Formula, Space group, System, Theory, Remark, Result, measured
Rb2GeClBr5, I4mm, "under biaxial strain of +2.4% in the (001) plane, other dimensions fixed", HSE06, -, electron effective mass 0.49 m0, -
Zr8Ir5RhFe2 intermetallic, Cm, -, PBEsol, -, density of electronic states g(E) within roughly 0.4 eV on either side of the Fermi level 0.759 states/eV per atom, -
Pd3Co3Pt2Ni2 intermetallic, P4mm, -, MACE-MPA-0 (machine-learned potential), -, lowest zone-center optical phonon frequency (negative if imaginary) 51.86 1/cm, -
Fe3Pt intermetallic, P2/m, -, BEEF-vdW, -, atomic volume 13.3 Å³/atom, Fe3Pt (Pm-3m): volume = 14.49 Å³/atom (diffraction)
In4Al2Sb3As3, P-4m2, "under biaxial strain of +2.4% in the (001) plane, other dimensions fixed", TASK, -, energy at which optical absorption first reaches 10 per micrometre 2.038 eV; reflectance R at λ = 589 nm 32.74 %; real part of the complex refractive index at 589 nm 3.586; real part of the complex refractive index at 193 nm 1.364; imaginary refractive index (193 nm) 2.371, -
Bi8Te3, R-3m, at 6 GPa, r2SCAN, -, volume strain εV -12.38 %, -
Li4SnSiS6, Cm, -, HSE06, doubtful: it includes the strain energy of another functional's geometry, formation energy from the elements -1.07 eV atom⁻¹, -
NiSbSn, R-3m, -, AM05, -, theoretical band gap 0.00 eV, -
TiCo5 intermetallic, F-43m, -, PBEsol, doubtful, elastic stiffness c44 111.5 GPa; largest atomic spin magnetic moment 1.677 μB; Poisson's ratio (Hill) 0.298; polycrystalline P-wave velocity 6.399 km/s; polycrystalline shear wave velocity 3.435 km/s; θD from the mean sound velocity 507.6 K, -
Zr3Co8In, P3m1, spins ferromagnetic, PBEsol, without LO-TO splitting, ω_max(Γ) 313 1/cm, -
copper tungsten silicide (Cu5WSi4), P4/mmm, -, BLYP, -, formation energy from the elements 0.44 eV atom⁻¹, -
Ge3SnS2Se2, Pmm2, -, TASK, doubtful: the gap is so narrow that the bands may be inverted, direction-averaged hole mass mh (harmonic mean) 0.107 m0, -
H2Mg2O3, P-3m1, -, G0W0+BSE, -, binding energy E_bind of the lowest momentum-direct exciton 0.726 eV; energy of the first bright exciton 6.214 eV; refractive index at 589 nm including excitonic effects 1.611, -
TiPtSn intermetallic, P6_3/mmc, -, PET-MAD-S 1.6 (machine-learned potential), -, lowest zone-center optical phonon frequency (negative if imaginary) 56.83 1/cm, -
SnSi5C6, R3, "[0001] axis strained by -3%, remaining dimensions unchanged", HSE06@PBE, -, theoretical lowest direct band-gap energy E_dir 3.822 eV, -
BaPb2 intermetallic, P6/mmm, -, rev-vdW-DF2, -, atomic volume 40.4 Å³/atom, -
ordered Cs0.5K2.5As, P3m1, -, SCAN+rVV10, -, atomic volume 38.3 Å³/atom, -
Hf2CAs, P6_3/mmc, -2% equibiaxial strain in (0001), r2SCAN, -, a 3.379 Å; unit-cell parameter c 12.49 Å; ρ 11.94 g cm⁻³; average nearest-neighbor distance 2.412 Å; shortest bond length from Hf to its first coordination sphere 2.314 Å; maximum first-shell Hf–neighbour separation r_max 2.314 Å, -
ScZrFeGe2, C2/m, -, r2SCAN+rVV10, -, density of electronic states g(E) within roughly 0.2 eV on either side of the Fermi level 0.644 states/eV per atom, -
CdAs2 (cadmium diarsenide), I4_122, +0.8% equibiaxial strain in (100), HLE17, -, theoretical band gap 0.55 eV, "unstrained CdAs2 (tetragonal, I4122): band gap = 1.0 eV"
calcium lanthanum bismuth oxide (Ca2LaBiO6), R-3, -, MACE-MPA-0+D3(BJ) (machine-learned potential), -, Hill-averaged shear modulus GH 50.32 GPa; VRH Young's modulus 131.0 GPa; elastic stiffness c11 206.1 GPa; elastic stiffness c12 97.41 GPa; elastic stiffness c13 69.25 GPa; elastic stiffness c33 138.1 GPa, -
niobium silicide (Nb7Si), I4/mmm, -, MACE-MPA-0 (machine-learned potential), -, Hill-averaged shear modulus GH 30.99 GPa; VRH Young's modulus 88.20 GPa; elastic stiffness c11 242.8 GPa; elastic stiffness c12 181.0 GPa; elastic stiffness c13 162.5 GPa; elastic stiffness c33 230.2 GPa, -
In4Al3P6Sb, R3m, -, B3PW91, -, theoretical lowest direct band-gap energy E_dir 1.512 eV, -
IBr3, P-1, at 3 GPa, DD-r2SCANH, -, theoretical band gap 1.87 eV, -